Computed values

Calculations on TaMoSe₂Te₂ [P3m1, no. 156] (biaxially strained by +1.2% in the (0001) plane) with rev-vdW-DF2 yield a lattice constant a of 3.531 Å, a lattice constant c of 13.44 Å, a density of 7.893 g/cm³, a mean distance to the nearest neighbour of 2.650 Å, a shortest distance from Te to its first shell of neighbours of 2.742 Å and a longest distance from Te to its first shell of neighbours of 2.801 Å.
Calculations on CuPt-ordered In2SbAs [R3m] (-2.4% biaxial strain in the (0001) plane) with PBEsol yield a lattice constant a of 4.353 Å, a lattice constant c of 22.22 Å, a density of 5.824 g/cm³, a mean distance to the nearest neighbour of 2.665 Å, a shortest distance from Sb to its first shell of neighbours of 2.746 Å and a longest distance from Sb to its first shell of neighbours of 2.816 Å.
With PBE, we obtain for Mo3Sb7 [Im-3m] (at 4 GPa) a lattice constant a of 9.556 Å, a density of 8.679 g/cm³, a mean distance to the nearest neighbour of 2.796 Å, a shortest distance from Mo to its first shell of neighbours of 2.785 Å, a longest distance from Mo to its first shell of neighbours of 3.011 Å and a change in volume of -3.363 %. In experiments on Mo3Sb7 (cubic Ir3Ge7-type, Im-3m) at ambient pressure, a = 9.559 Å (single crystal, X-ray diffraction).
Calculations on TiMoS₂Te₂ [P6̄m2, no. 187] (biaxially strained by +1% in the (0001) plane) with rev-vdW-DF2 yield a lattice constant a of 3.341 Å, a lattice constant c of 13.49 Å, a density of 5.898 g/cm³, a mean distance to the nearest neighbour of 2.610 Å, a shortest distance from Te to its first shell of neighbours of 2.768 Å and a longest distance from Te to its first shell of neighbours of 2.768 Å.
With PBEsol, we obtain for half-Heusler MnPtSn a lattice constant a of 6.118 Å, a density of 10.69 g/cm³, a mean distance to the nearest neighbour of 2.649 Å, a shortest distance from Mn to its first shell of neighbours of 2.649 Å and a longest distance from Mn to its first shell of neighbours of 2.649 Å. When MnPtSn (F-43m) is measured, a = 6.263 Å (diffraction).
With PBE+D3(BJ), we obtain for α-TiNBr [Pmmn] (-1.5% uniaxial strain along [001]) a lattice constant a of 3.350 Å, a lattice constant b of 3.929 Å, a lattice constant c of 8.141 Å, a density of 4.394 g/cm³, a mean distance to the nearest neighbour of 2.198 Å and a shortest distance from N to its first shell of neighbours of 2.001 Å. Experimentally, TiNBr (Pmmn) has a = 3.927, b = 3.349, c = 8.332 Å (on the paper's own axes).
Calculations on GeSi₅N₈ [I4̄, no. 82] with PBEsol yield a lattice constant a of 6.501 Å, a lattice constant c of 6.548 Å, a density of 3.901 g/cm³, a mean distance to the nearest neighbour of 1.750 Å, a shortest distance from Ge to its first shell of neighbours of 1.834 Å and a longest distance from Ge to its first shell of neighbours of 1.834 Å.
With r2SCAN, we obtain for Ti₃Nb₂C₂N₃ [Imm2, no. 44] (biaxially strained by -0.75% in the (001) plane) a lattice constant a of 3.048 Å, a lattice constant b of 4.308 Å, a lattice constant c of 15.51 Å, a density of 6.451 g/cm³, a mean distance to the nearest neighbour of 2.145 Å and a shortest distance from C to its first shell of neighbours of 2.118 Å.
With LDA, we obtain for Mg₃S₂Se [P3̄m1, no. 164] (biaxially strained by +2% in the (112̄0) plane) a lattice constant a of 3.738 Å, a lattice constant c of 9.226 Å, a density of 3.264 g/cm³, a mean distance to the nearest neighbour of 2.611 Å, a shortest distance from Se to its first shell of neighbours of 2.675 Å and a longest distance from Se to its first shell of neighbours of 2.704 Å.
Calculations on Ga4TeSeS2 [P3m1] with PBE+D3(BJ) yield a lattice constant a of 3.776 Å, a lattice constant c of 15.85 Å, a density of 4.665 g/cm³ and a mean distance to the nearest neighbour of 2.451 Å.
With PBE+U, we obtain for LuTlNi₆O₈ [Pm3̄, no. 200] a lattice constant a of 5.658 Å.
Calculations on Gd₄Pd₄Ga₂Si [C2/c, no. 15] with PBE+U yield a lattice constant a of 21.54 Å, a lattice constant b of 5.627 Å, a lattice constant c of 7.920 Å and a β of the conventional cell of 108.6 °.
Calculations on Ge₂Si₃ [C2/m, no. 12] with PBEsol yield a lattice constant a of 20.32 Å, a lattice constant b of 3.914 Å, a lattice constant c of 5.529 Å, a density of 3.601 g/cm³, a mean distance to the nearest neighbour of 2.377 Å and a β of the conventional cell of 105.7 °.
Calculations on Pt6InAl [P4/mmm] (at 1.5 GPa) with PBEsol yield a lattice constant a of 3.925 Å, a lattice constant c of 7.858 Å, a density of 18.00 g/cm³, a mean distance to the nearest neighbour of 2.729 Å and a mean distance from the In site to its 12 nearest neighbours of 2.820 Å.
With r2SCAN, we obtain for AuCuSn₂ [P3m1, no. 156] (+1% uniaxial deformation along [0001]) a lattice constant a of 4.245 Å, a lattice constant c of 16.03 Å, a density of 9.917 g/cm³, a mean distance to the nearest neighbour of 2.675 Å, a shortest distance from Sn to its first shell of neighbours of 2.734 Å and a longest distance from Sn to its first shell of neighbours of 2.852 Å.
With PBE+U, we obtain for MnCu₂Ti₂F₁₄ [Cm, no. 8] a lattice constant a of 8.763 Å, a lattice constant b of 6.218 Å, a lattice constant c of 9.569 Å and a β of the conventional cell of 95.70 °.
With r2SCAN, we obtain for indium monosulfide [I4/mcm, no. 140] (P = 2 GPa) a lattice constant a of 7.686 Å, a lattice constant c of 6.541 Å, a density of 5.050 g/cm³, a mean distance to the nearest neighbour of 2.681 Å and a mean distance from the In site to its first shell of neighbours of 3.053 Å. As measured, InS (Pnnm) at ambient pressure has a density of 5.18 g/cm³.
Calculations on In₄NPAs₂ [Pm, no. 6] (Pm ordering, 62% unlike pairs) with PBE yield a lattice constant a of 6.751 Å, a lattice constant b of 4.114 Å, a lattice constant c of 7.173 Å, a density of 5.452 g/cm³ and a mean distance to the nearest neighbour of 2.416 Å.
Calculations on germanium with r2SCAN yield a lattice constant a of 5.678 Å, a density of 5.272 g/cm³ and a mean distance to the nearest neighbour of 2.458 Å. Experiment gives Ge (Fd-3m) a = 5.657 Å (diamond) and a density of 5.32 g/cm³ (diamond, 298 K).
Calculations on Ni₃Cu₃Sn₂ [Pmm2, no. 25] (P = 6 GPa) with PBE yield a lattice constant a of 4.263 Å, a lattice constant b of 5.363 Å, a lattice constant c of 4.608 Å, a density of 9.522 g/cm³, a mean distance to the nearest neighbour of 2.584 Å and a shortest distance from Sn to its first shell of neighbours of 2.634 Å.
Calculations on barium iron niobate [P4/mmm, no. 123] with PBE yield a lattice constant a of 4.040 Å, a lattice constant c of 8.472 Å, a density of 6.238 g/cm³, a mean distance to the nearest neighbour of 2.163 Å, a shortest distance from Nb to its first shell of neighbours of 1.972 Å and a longest distance from Nb to its first shell of neighbours of 2.020 Å.
With PBEsol, we obtain for GaAl₃As₄ [P3̄m1, no. 164] (biaxially strained by -1.2% in the (112̄0) plane) a lattice constant a of 3.725 Å, a lattice constant c of 11.95 Å, a density of 5.145 g/cm³, a mean distance to the nearest neighbour of 2.607 Å, a shortest distance from As to its first shell of neighbours of 2.597 Å and a longest distance from As to its first shell of neighbours of 2.679 Å.
Calculations on WTiSi₂ [Pm, no. 6] (+1.6% uniaxial deformation along [100]) with PBEsol yield a lattice constant a of 4.889 Å, a lattice constant b of 3.987 Å, a lattice constant c of 11.79 Å, a density of 8.321 g/cm³, a mean distance to the nearest neighbour of 2.529 Å and a shortest distance from Si to its first shell of neighbours of 2.510 Å.
With r2SCAN, we obtain for Sc3Al2N5 [C2/m] a lattice constant a of 10.19 Å, a lattice constant b of 3.080 Å, a lattice constant c of 7.528 Å, a density of 4.190 g/cm³, a mean distance to the nearest neighbour of 2.098 Å and a β of the conventional cell of 119.7 °.